We ran DFT (r2SCAN) on a (110)-oriented surface of Ag₈In₃ [C2/m] (3.7 Å film) and found that its density of electronic states g(E) within roughly 0.2 eV on either side of the Fermi level is 0.407 states/eV per atom.

When WN₂ [Fm3̄m] is calculated with hybrid DFT (HSE06), the theoretical VBM–CBM gap is 0.00 eV.

We ran PBEsol+D3(BJ) on the (10-10) surface of CsSnBi [P63mc] (15.8 Å film) (remark: doubtful: it includes the strain energy of another functional's geometry) and found that its γ_surf is 0.63 J m⁻².

When ordered In₀.₂₅Ga₀.₇₅N [Pmm2] is calculated with hybrid DFT (HSE06), the theoretical largest energy gap near the Fermi level is 2.069 eV and the theoretical occupied-unoccupied gap is 2.069 eV. In the lab, In0.25Ga0.75N (alloy, P63mc) shows a band gap of 2.55 eV (film, 105 nm, 295 K, optical transmission).

We ran PBEsol+DMFT on a (0001) film of Co (about 10 Å thick, with Fe for the outermost Co) and found that its long-time d-shell moment in the paramagnet (maximum over sites) is 1.935 Bohr magnetons, its largest instantaneous d-shell moment m_inst is 2.475 Bohr magnetons and its quasi-particle mass in units of the bare band mass is 2.854.

We ran DFT-PBEsol on a (100)-oriented surface of TiW₂Mn [P4/nmm] (8.6 Å film) and found that its electron work function is 4.75 eV.

When ordered Cd₀.₇₅Zn₀.₂₅S₀.₇₅Se₀.₂₅ [Pmm2] is calculated with DFT (r2SCAN), the volume is 24.7 A^3/atom.

When Pb_Ga in ordered LiIn₀.₅Ga₀.₅S₂ [I4̄] (1 in 4) is calculated with DFT (r2SCAN), the lattice parameter along the a axis is 5.667 Å, the lattice constant c is 10.98 Å, the mean distance between the dopant and its 4 nearest neighbours is 2.658 Å and the relative change in volume per atom is 3.071 %.

We ran hybrid DFT (HSE06) on As_Ta in M-type LuTaO₄ (1 in 4) (remark: doubtful: it includes the strain energy of another functional's geometry) and found that its energy of substitution is 5.75 eV.

We ran hybrid DFT (HSE06) on neutral Moᵢ in Ra₂MgMoO₆ [Fm3̄m] (30-atom cell) and found that its theoretical largest energy gap near the Fermi level is 1.667 eV and its theoretical occupied-unoccupied gap is 0.036 eV.

When anti-Ruddlesden-Popper Sr₄Sb₂O [I4/mmm] is calculated with DFT (r2SCAN), the volume is 30.8 A^3/atom.

We ran DFT-PBEsol on Sb_Ga in GaN (1 in 18) and found that its energy of substitution is 4.42 eV.